First-principles data

Compound, Space group, Case, Functional, Result, expt.
Ac3O4(N3), R-3m, -, r²SCANh, computed bandgap 4.09 eV, -
ThNF, Pnma, -, HSE06, computed direct gap Eg^dir 4.53 eV; theoretical density 9.54 g/cm^3; energy relative to the most stable decomposition products 46 meV/atom, ThNF (R-3m): band gap 3.0 eV (approximate experimental value)
PtGeSe, Pca21, -, r²SCAN+rVV10, shear modulus of elasticity 79 GPa; tensile modulus 200 GPa, -
MnNi2P2, P-3m1, -, r²SCAN+rVV10, maximum local magnetic moment 3.38 μB; net magnetization 0.00 T; abs(P(EF)) 0.0 %; magnetic energy difference ΔE = E_other − EFM (lowest-energy other order) -42 meV per magnetic atom, -
BaMg4CdP4, P-3m1, -, r2SCAN, computed bandgap 1.20 eV, -
Rb3Ni3PtO8, R-3c, -, r²SCAN+U, theoretical density 6.18 g/cm^3, -
CsZnAuSe2, Cmme, -, r²SCAN+rVV10, theoretical density 6.52 g/cm^3; energy relative to the most stable decomposition products -16 meV/atom; atomisation energy per atom 3.21 eV/atom, -
Y2AcAg3O6, P63/mcm, -, r2SCAN, net spin moment 0.00 μB per atom, -
Rb2Mn3S4, Cm, -, r2SCAN, maximum local magnetic moment 4.01 μB; net magnetization 0.00 T; magnetic energy difference ΔE = E_other − EFM (lowest-energy other order) -291 meV per magnetic atom, -
SrLu2Al2O7, I4/mmm, -, r2SCAN, heat of formation -3.51 eV/atom, -
marcasite-type RuSb2, -, -, the RPA on formation and cohesion (on PBEsol's orbitals), RPA energy of formation ΔEf -0.32 eV/atom; E_coh (RPA) 4.29 eV/atom, "formation enthalpy -50.4 kJ/mol (give or take 0.016, by direct synthesis calorimetry)"
TiVFe2Co4, P4/mmm, -, r2SCAN, theoretical density 7.71 g/cm^3; energy relative to the most stable decomposition products 19 meV/atom; atomisation energy per atom 4.93 eV/atom; Fermi-level density of states 0.49 per eV per atom, -
Ba2TiNbO6, Fm-3m, -, PBE, net spin moment 0.00 μB per atom, -
MnRhPt2, P4/mmm, -, r2SCAN, maximum local magnetic moment 4.00 μB; net magnetization 0.00 T; abs(P(EF)) 0.0 %; magnetic energy difference ΔE = E_other − EFM (lowest-energy other order) -60 meV per magnetic atom, -
PtAuSn5Bi2, R3m, -, r2SCAN, theoretical density 9.53 g/cm^3; atomisation energy per atom 3.44 eV/atom; Fermi-level density of states 0.37 per eV per atom, -
CsGaS2-mC16, C2/c, -, evGW0 from PBE, evGW0 direct band gap 5.29 eV, -
Hf4C3Br2, R-3m, -, r²SCAN+rVV10, theoretical density 10.38 g/cm^3; energy relative to the most stable decomposition products 12 meV/atom; atomisation energy per atom 7.13 eV/atom; Fermi-level density of states 0.15 per eV per atom, -
TaCoSi, Pnma, -, PBE, theoretical density 11.14 g/cm^3; energy relative to the most stable decomposition products -122 meV/atom; atomisation energy per atom 6.63 eV/atom; Fermi-level density of states 0.24 per eV per atom, -
Fe(OH)3, Cc, transition: Néel, r²SCAN+U+rVV10 fit to orders, Curie-Weiss temperature from energy mapping -627 K; magnon bandwidth from energy mapping 61 meV; magnon velocity vm by energy-mapping analysis 21.9 km s⁻¹, -
BaPb2As2, R-3m, -, r²SCAN+rVV10, theoretical density 7.36 g/cm^3; energy relative to the most stable decomposition products -107 meV/atom; atomisation energy per atom 3.61 eV/atom; Fermi-level density of states 0.00 per eV per atom, -
CsLaCd2Te4, P3m1, -, r2SCAN, computed bandgap 1.61 eV, -
CePtSi, Pnma, -, r2SCAN, net spin moment 0.00 μB per atom, -
YBC3, Pbam, -, PBE, cell volume per atom 10.1 Å³/atom, -
TiWC2, R3m, -, r2SCAN, cell volume per atom 10.2 Å³/atom, -